Computed values

formula & space group & case & theory & remark & result & experimental value \\
\hline
Al₅Ni₄Ru & P4/mmm, tetragonal & uniaxial [001] strain of -0.75% & DFT-PBEsol & - & calculated electronic band gap 0.0 eV & - \\
Fe5Sn2Si & Cmmm & - & PET-OMat-S (machine-learned potential) & not the ground state & compression modulus 34 GPa & - \\
InNi₃ & I4/mmm, tetragonal & - & PET-OMat-S (machine-learned potential) & - & second-order elastic constant C44 80.41 GPa; ν (Hill average) 0.349; longitudinal sound speed in the polycrystalline material 4.928 km s⁻¹; transverse sound velocity vt of the polycrystalline aggregate 2.376 km s⁻¹; Debye temperature ΘD from the average sound velocity 338.4 K & InNi3 (P63/mmc): Debye temperature = 297 K (single crystal, calorimetric, low-temperature specific heat) \\
Cd₃Zr & Pm3̄m, cubic & - & DFT-r2SCAN & - & compression modulus 86 GPa & - \\